Simulation summary

compound	space group	theory	formation energy [eV per atom]	measured
Be3MnO5	P31m, no. 157	r2SCAN+U	-2.59	-
AgPbCu2Pd3O8	C2/m	r2SCAN	-0.68	-
KSbSr	P4/nmm, no. 129	PBE	-0.76	-
NaCa3S2Br3	P3m1	r2SCAN+rVV10	-2.17	-
CePbTl	P6_3/mmc, no. 194	PBE	-0.17	-
YCo2Si2	I4/mmm	r2SCAN	-0.76	-
pyrargyrite (Ag3S3Sb)	-	r2SCAN+rVV10	-0.09	formation enthalpy -141 kJ/mol, or -0.2088 eV/atom (powder, 298 K, EMF with solid electrolyte)
MnPt7	Fm-3m, no. 225	r2SCAN	-0.27	-
Y2Zr4CN2	P-3m1	rev-vdW-DF2	-1.05	-
C15 TiCo2	Fd-3m	PBE	-0.31	-
ZnSO4	C2221	HSE06	-1.53	ZnSO4 (Pnma): formation enthalpy -983 kJ/mol (powder, standard thermochemical table)
KLiMn2O5	P1, no. 1	r2SCAN+U	-2.00	-
Cd3Mn2S5	I-4m2, no. 119	r2SCAN	-0.93	-
K2FeIO6	P-3m1	r2SCAN	-1.20	-
BiHf2Ni2Pb	I-42d, no. 122	r2SCAN	-0.34	-
MoN2Zn	R3m, no. 160	r2SCAN	-0.43	-
Co2(TeO3)Cl2	P21/m	r2SCAN+rVV10	-1.15	-
LuPb3	Pm-3m, no. 221	r2SCAN	-0.22	-
Cl6CrW	R3, no. 146	r2SCAN+U+rVV10	-1.25	-
AlEr2Si2	Immm, no. 71	PBE	-0.71	-
CoHO2	Pa-3, no. 205	r2SCAN+rVV10	-1.19	-
LiCo2Ge4	R-3m	r2SCAN	-0.05	-
delta-TaN	Fm-3m	PBE	-0.83	TaN (phase not stated): formation enthalpy -58.2 kcal/mol (298 K)
Tl6SeI4	P4/mnc	r2SCAN+rVV10	-0.66	formation enthalpy -609.7 kJ/mol (298 K, EMF)
B3FO4	Pnma, no. 62	r2SCAN	-2.62	-
B6Ni21Ru2	Fm-3m, no. 225	PBEsol	-0.19	-
Cr2MnO5	P-1, no. 2	PBE+U	-2.09	-
AlF6Tl	Imma, no. 74	r2SCAN	-2.89	-
CuMnO3SSr2	P4/nmm, no. 129	r2SCAN	-2.22	-
Mn3FeGaCrO8	R3m	r2SCAN+U	-1.94	-
NiPaSi	P-6m2, no. 187	r2SCAN	-0.71	-
Co6NiPd	P6_3/mmc, no. 194	r2SCAN	0.03	-